First-principles data

Calculations on the (11-20) trigonal CSi7 surface (P3m1) (film 9.1 angstroms in thickness) with DFT (PBE) yield an ionization potential of 4.93 eV. Calculations on vacancy-ordered double perovskite cesium tellurium iodide with DFT (PBEsol) yield a computed band gap of 1.12 eV. Measurements on it find an optical gap of 1.5 eV (powder, 300 K, UV-visible absorption onset). Calculations on ZrTiSi4 (F222) with DFT (PBE) (remark: doubtful: it includes the strain energy of another functional's geometry) yield an energy of formation of -0.53 eV per atom. Calculations on Mg2AlIn3S8 (R-3m) with RPBE yield an energy of formation of -0.88 eV per atom. With DFT-LDA, we obtain for the (100) orthorhombic Sn2CGe surface (Pmn21) (film 7.8 angstroms in thickness) an ionization potential of 4.66 eV. Calculations on the (100) surface of RbCuTe (P4/nmm) (9.4 Å film) with DFT (PBEsol) yield a computed smallest direct gap of 0.667 eV. With DFT (PBE), we obtain for the (010) orthorhombic Fe3Co surface (Cmmm) (film 6.0 angstroms in thickness) a work function of 4.83 eV. With r2SCAN meta-GGA, we obtain for Re substituting for W in C15 HfW2 (Fd-3m) (1 in 16) a lattice constant a of 7.574 Å, a mean distance from the doped site to its 6 nearest neighbours of 2.666 Å and a change in volume per atom of -0.465 %.